Simulation summary

crystal & symmetry & functional & total magnetic moment per atom [Bohr magnetons per atom] & lab value \\
\hline
rhombohedral ScTiN$_{2}$ & R$\bar{3}$m, #166 & r2SCAN meta-GGA & 0.00 & - \\
trigonal Fe$_{2}$Co$_{3}$Al & P$\bar{3}$m1, #164 & r2SCAN meta-GGA & 1.67 & - \\
orthorhombic LiCu$_{3}$I$_{4}$ & Pnma, #62 & HSE06+D3 & 0.00 & - \\
monoclinic AgSc$_{2}$Te$_{3}$ & C2/m, #12 & r2SCAN meta-GGA & 0.00 & - \\
zinc-blende CuBr & - & r2SCAN meta-GGA & 0.00 & - \\
monoclinic Ba$_{3}$Pt$_{2}$Bi$_{7}$ & P2/m, #10 & r²SCAN+rVV10 & 0.00 & - \\
rhombohedral Ac$_{2}$B$_{15}$ & R$\bar{3}$m, #166 & r2SCAN meta-GGA & 0.00 & - \\
trigonal Ti$_{2}$Nb$_{2}$InSnB$_{6}$ & P3m1, #156 & r2SCAN meta-GGA & 0.00 & - \\
triclinic RaCa$_{7}$W$_{8}$O$_{32}$ & P1, #1 & r²SCANh & 0.00 & - \\
NiTlBi2 & Pnma & r2SCAN meta-GGA & 0.00 & - \\
lanthanum orthoferrite (LaFeO$_{3}$) & - & r2SCAN meta-GGA & 0.00 & saturation moment per atom = 0.0088 μB (orthorhombic perovskite, single crystal, in a saturating field, weak ferromagnetic moment of canted antiferromagnet) \\
CsBa3Cu3P3 & R3m & r²SCAN+rVV10 & 0.00 & - \\
hexagonal Mn$_{5}$Ge$_{3}$ & P6$_{3}$/mcm, #193 & r2SCAN meta-GGA & 1.93 & net moment = 1.62 μB/atom (on a bulk sample) \\
orthorhombic TiTaFeCoAs$_{2}$ & Pmm2, #25 & r2SCAN meta-GGA & 0.00 & - \\
orthorhombic GaTeBr & Pnnm, #58 & r²SCAN+rVV10 & 0.00 & - \\
trigonal U(HPO$_{3}$)$_{2}$ & P$\bar{3}$m1, #164 & r²SCAN+rVV10 & 0.00 & - \\